| compound | symmetry | system | theory | remark | CBM effective mass [mₑ] | experiment |
|---|---|---|---|---|---|---|
| ZnMgO2 | Cm | -0.75% uniaxial strain along [100] | DFT-PBE | - | 0.26 | - |
| Hf2PbCaO6 | Pmm2 | - | LAK | - | 0.86 | - |
| VTaSc2O8 | I-4 | - | r2SCAN+D3(BJ) | - | 3.42 | - |
| GaSc4N5 | R-3m | on the lattice of Sc4InN5 | SCAN | - | 0.37 | - |
| GeSi5 | P2/m | at 2 GPa | DFT (LDA) | doubtful | 0.26 | - |
| bismuth telluride bromide | Pnma | - | r2SCAN+D3(BJ) | - | 0.27 | BiTeBr (P3m1): electron mass = 0.16 m_e (in the basal plane, Shubnikov-de Haas oscillations) |
| Zn2HfSnO6 | R3 | +1.2% biaxial strain in the (11-20) plane | DFT-PBEsol | - | 0.28 | - |
| Zn2SrBaO2S2 | Amm2 | -1.5% biaxial strain in the (001) plane | r2SCAN+rVV10 | - | 0.43 | - |
| Sr2ZrSnO6 | I4/m | - | DFT-PBEsol | - | 0.51 | - |
| GaInY2O6 | P-6m2 | -1% biaxial strain in the (0001) plane | DFT-PBEsol | - | 0.37 | - |
| GaSc2N3 | P-3m1 | -1.2% biaxial strain in the (0001) plane | DFT-r2SCAN | - | 0.41 | - |
| GaInS2 | - | nanosheet | GLLB-SC | - | 0.24 | - |
| HfTiO4 | P21 | +0.5% uniaxial strain along [100] | DFT-PBEsol | doubtful | 2.28 | - |
| cubic perovskite LAO | - | +1% biaxial strain in the (001) plane | DFT-PBE | - | 0.55 | - |
| AlGaInP3 | P3m1 | - | DFT-PBE | - | 0.13 | - |
| GaScO3 | R32 | on the lattice of ScAlO3 | DFT (LDA) | - | 0.49 | - |
| wurtzite cadmium selenide | P63mc | at 6 GPa | DFT-PBE | - | 0.08 | CdSe (P63mc) at ambient pressure: electron mass = 0.13 m_e (at Γ) |
| MoW2S4Se2 | Cm | - | PBE+D3(BJ) | doubtful | 0.58 | - |
| titanium orthosilicate | F-43m | at 6 GPa | DFT-r2SCAN | - | 3.50 | - |
| trisodium vanadate | I-42m | on the lattice of Ag3VO4 | DFT-r2SCAN | - | 2.61 | - |
| RbBSe3 | P21/c | +0.8% biaxial strain in the (100) plane | DFT-r2SCAN | - | 1.04 | - |
| rock-salt SrSe | Fm-3m | +3% biaxial strain in the (001) plane | DFT (LDA) | doubtful | 0.38 | - |
| Al2GaScN4 | P3m1 | - | WC | - | 0.26 | - |
| InAuCl4 | C2/m | - | PBE+D3(BJ) | - | 0.44 | - |